ordered CGe3.5Si1.5 (space group #156); r2SCAN (remark: without LO-TO splitting); highest optical phonon frequency at Γ 642 cm⁻¹
MgCd2HgS4 (space group #6); PET-MAD-S 1.6 (machine-learned potential) (remark: without LO-TO splitting); highest optical phonon frequency at Γ 335 cm⁻¹
Cu2NiSn (space group P4/mmm); PBEsol (remark: without LO-TO splitting); highest optical phonon frequency at Γ 225 cm⁻¹
chalcopyrite cadmium germanium arsenide; SOGGA (remark: without LO-TO splitting); highest optical phonon frequency at Γ 263 cm⁻¹; vs expt.: highest zone-centre phonon = 274 cm⁻¹ (at room temperature, by Raman scattering, on a slice of an ingot)
MgNi2Ga (space group P4/mmm); HSE06 (remark: without LO-TO splitting); highest optical phonon frequency at Γ 281 cm⁻¹
SrPbTi2SnO8 (space group Cm), on the lattice of SrCaTi2SnO8; PBEsol (remark: without LO-TO splitting); highest optical phonon frequency at Γ 674 cm⁻¹
La3Ni2Au (space group P4/mmm); r2SCAN (remark: without LO-TO splitting); highest optical phonon frequency at Γ 115 cm⁻¹
Li2CS3 (space group #11); r2SCAN+D3(BJ) (remark: without LO-TO splitting); highest optical phonon frequency at Γ 972 cm⁻¹
ordered CaSe0.8Te0.2 (space group #87), ε_biax = -3% in the (001) plane, all other strains zero; r2SCAN (remark: without LO-TO splitting); highest optical phonon frequency at Γ 243 cm⁻¹
AlB4P3As2 (space group R3m), at 6 GPa; PBEsol (remark: without LO-TO splitting); highest optical phonon frequency at Γ 790 cm⁻¹
YCuIn5 (space group #123); PET-OMAD-S (machine-learned potential) (remark: without LO-TO splitting); highest optical phonon frequency at Γ 173 cm⁻¹
In2Al3As3Bi2 (space group #160), in the In2Al3As3Sb2 lattice; PET-OMat-S (machine-learned potential) (remark: without LO-TO splitting); highest optical phonon frequency at Γ 337 cm⁻¹
L12 Mn3Pt (space group Pm-3m), -1.2% uniaxial strain along [110]; PBEsol (remark: doubtful: the cells may differ in a second way, such as a distortion that only some of them made, so their differences needn't come from the stated change; without LO-TO splitting); highest optical phonon frequency at Γ 289 cm⁻¹
IrPt4 (space group #87), [110] axis strained uniaxially by +2%; MACE-MPA-0 (machine-learned potential) (remark: without LO-TO splitting); highest optical phonon frequency at Γ 160 cm⁻¹
InGaPAs (space group #156), biaxially strained by -0.8% in the (10-10) plane; GFN1-xTB (tight binding) (remark: without LO-TO splitting); highest optical phonon frequency at Γ 385 cm⁻¹
BaMgIn3 (space group #119), biaxially strained by +1% in the (001) plane; SevenNet-0 (machine-learned potential) (remark: without LO-TO splitting); highest optical phonon frequency at Γ 166 cm⁻¹
Y2CuAu (space group #225); r2SCAN (remark: without LO-TO splitting); highest optical phonon frequency at Γ 165 cm⁻¹
TlSiS3 (space group #162); rVV10 (remark: without LO-TO splitting); highest optical phonon frequency at Γ 492 cm⁻¹
BaNi3Zn2 (space group #191); HSE06 (remark: without LO-TO splitting); highest optical phonon frequency at Γ 251 cm⁻¹
ZrHfSn (space group #129); PET-MAD-S 1.6 (machine-learned potential) (remark: without LO-TO splitting); highest optical phonon frequency at Γ 187 cm⁻¹
ε-tetramanganese nitride; HSE03 (remark: without LO-TO splitting); highest optical phonon frequency at Γ 550 cm⁻¹
Pd2AgZn (space group #225), at 16 gigapascals; HSE06 (remark: without LO-TO splitting); highest optical phonon frequency at Γ 233 cm⁻¹
Pb3S2Se (space group #15), biaxially strained by -0.8% in the (001) plane; r2SCAN (remark: without LO-TO splitting); highest optical phonon frequency at Γ 212 cm⁻¹
Bi2O2Se (space group Immm); MACE-MPA-0 (machine-learned potential) (remark: without LO-TO splitting); highest optical phonon frequency at Γ 300 cm⁻¹
4H-tin disulfide; rVV10 (remark: without LO-TO splitting); highest optical phonon frequency at Γ 330 cm⁻¹; vs expt.: SnS2 (P-3m1): highest zone-centre phonon = 339 cm⁻¹ (single crystal, room-temperature far-infrared reflectivity)
CdInNO (space group #26); r2SCAN (remark: without LO-TO splitting); highest optical phonon frequency at Γ 600 cm⁻¹
V6N (space group #162); r2SCAN (remark: without LO-TO splitting); highest optical phonon frequency at Γ 676 cm⁻¹
La2Br4ICl (space group #38), +3.6% [010]/[100] shear strain; r2SCAN (remark: without LO-TO splitting); highest optical phonon frequency at Γ 214 cm⁻¹
Ca2ZnGa (space group #225), in the Ca2AuGa lattice; HSE06 (remark: without LO-TO splitting); highest optical phonon frequency at Γ 198 cm⁻¹
ZnGaSbTe (space group #160); PET-MAD-S 1.6 (machine-learned potential) (remark: without LO-TO splitting); highest optical phonon frequency at Γ 218 cm⁻¹
Hf4Ru (space group I4/m); PET-MAD-S 1.6 (machine-learned potential) (remark: without LO-TO splitting); highest optical phonon frequency at Γ 152 cm⁻¹
Ca2Zn3S4Se (space group #119); r2SCAN (remark: without LO-TO splitting); highest optical phonon frequency at Γ 354 cm⁻¹